RS-DDH run on Mg3Zn3S2Se4 [P3m1] finished: calculated min. direct gap = 3.049 eV
PET-MAD-S 1.6+D3(BJ) (machine-learned potential) run on CsNa2AsSe4 [No. 121] finished: second-order elastic constant C44 = 4.75 GPa, isotropic Poisson ratio (VRH) = 0.339, polycrystalline P-wave velocity = 2.915 km/s, isotropic aggregate VS = 1.440 km/s, elastic Debye temperature θD = 153.0 K
B3LYP run on Cs2FeSe2O6 [No. 166] finished: V/N = 18.7 Å^3/atom
PET-OMAD-S (machine-learned potential) run on Sr4GeSeCl2 [No. 10] (remark: without LO-TO splitting) finished: highest Γ-point phonon frequency = 178 cm^-1
r²SCAN run on cubic perovskite CsPbCl3 finished: incompressibility = 25 GPa [expt.: bulk modulus 20.5 GPa (cubic perovskite, 323 K, adiabatic, from single-crystal constants, pulse ultrasonic elastic constants)]
r²SCAN+SOC run on Sc6Bi2SbS3 [No. 12] finished: DOS within ~0.4 eV of EF = 0.488 states/eV per atom
r²SCAN run on Ag2AlGaS4 [No. 82] finished: mass density = 4.290 g/cm^3, mean distance to the closest neighbouring atom = 2.336 Å, unit cell dimension a = 5.738 Å, unit cell dimension c = 10.36 Å, ⟨d⟩ from the S site to its 4 NNs = 2.415 Å
DFT-LDA run on Mg4HfZrFe2Rh8 [No. 139] finished: maximum local spin moment = 3.099 μ_B
DFT-LDA run on SbSe2 [C2/m], on the lattice of AsSe2 (remark: doubtful: the gap is so narrow that the bands may be inverted) finished: electron effective mass m* = 0.22 mₑ
r²SCAN run on CdTiSO6 [No. 163] finished: electron effective mass m* = 1.10 mₑ
rev-vdW-DF2 run on SrMg2Au2Al2 [R-3m] finished: DOS within ~0.2 eV of EF = 0.495 states/eV per atom
GGA-PBEsol run on Yb3InC [No. 221], -1% uniaxial strain along [111] finished: DOS within ~0.2 eV of EF = 1.501 states/eV per atom, ΔE vs. the undeformed cell = 0.451 meV/atom, σ (uniaxial, tension positive) = -0.550 GPa
GGA-PBEsol run on Ta2MoO8 [No. 35], at 10 GPa finished: V/N = 13.2 Å^3/atom
r²SCAN run on CrCo3 [No. 139] finished: net spin moment = 1.25 μB per atom
GGA-PBEsol run on TiNi5 [C2/m] finished: DOS within ~0.2 eV of EF = 1.032 states/eV per atom
r²SCAN+D3(BJ) run on chrysene (C18H12), at 1 GPa finished: V/N = 8.6 Å^3/atom [expt.: C18H12 (C2/c) at ambient pressure: volume 9.49 Å³/atom (125 K, diffraction)]
GGA-PBEsol run on La4AlSiNO8 [No. 14] (remark: without LO-TO splitting) finished: highest Γ-point phonon frequency = 1045 cm^-1
r²SCAN run on 10H-ZnS [P63mc], +2.25% shear strain between [11-20] and [1-100] finished: electron effective mass m* = 0.20 mₑ [expt.: unstrained ZnS (phase not stated): electron mass 0.28 m_e (at Γ)]
r²SCAN+D3(BJ) run on C8H4N2S2 [No. 14] finished: V/N = 11.5 Å^3/atom [expt.: volume 11.69 Å³/atom (153 K, diffraction)]
rVV10 run on C2H4N2Se2 [No. 14], at 0.5 GPa finished: electron effective mass m* = 1.17 mₑ
GGA-PBEsol run on Sc2CoAgAl4 [Amm2] finished: V/N = 16.7 Å^3/atom
GGA-PBEsol run on ZnLuAlSe4 [No. 82], at 2 GPa finished: photon energy at which the absorption coefficient reaches 10 μm⁻¹ = 2.655 eV, spectral reflectance at 589 nm = 31.92 %, refractive index n (λ = 589 nm) = 3.597, extinction coefficient k at 589 nm = 0.031, refractive index n (λ = 193 nm) = 1.706, extinction coefficient k at 193 nm = 2.136
HISS run on MnNiGe [No. 194] finished: DOS within ~0.2 eV of EF = 0.224 states/eV per atom, electron spin polarization in an energy window around EF = 0.53 %, maximum local spin moment = 4.104 μ_B
TM run on PtSiGe [No. 74] (remark: doubtful: it includes the strain energy of another functional's geometry) finished: energy relative to the ordered P4/nmm structure = 14.34 meV/atom
WC run on Zr4TiCrN6 [No. 12] finished: DOS within ~0.4 eV of EF = 0.385 states/eV per atom, electron spin polarization in an energy window around EF = 1.58 %, maximum local spin moment = 1.488 μ_B
r²SCAN run on Ti5Zr [Amm2], on the lattice of Ti5Nb finished: mean distance to the closest neighbouring atom = 2.806 Å, ⟨d⟩ from the Zr site to its 14 NNs = 3.068 Å
r²SCAN run on Sn3Ge2Si7 [Cm] finished: V/N = 23.7 Å^3/atom
HSE run on K2NiPbO4 [No. 10], spins alternating (100) planes finished: maximum local spin moment = 1.750 μ_B
GGA-PBEsol run on In5As2P2Sb [P1], P1 order with 56% unlike pairs finished: V/N = 28.0 Å^3/atom
MACE-MPA-0 (machine-learned potential) run on TiRu2Ni [No. 123] (remark: without LO-TO splitting) finished: highest Γ-point phonon frequency = 205 cm^-1
DFT-LDA run on C12H36Cl12O6S6Tc3 [P-1] finished: net spin moment = 0.12 μB per atom
GGA-PBEsol run on GeSi4C [No. 44] finished: calculated bandgap energy = 0.00 eV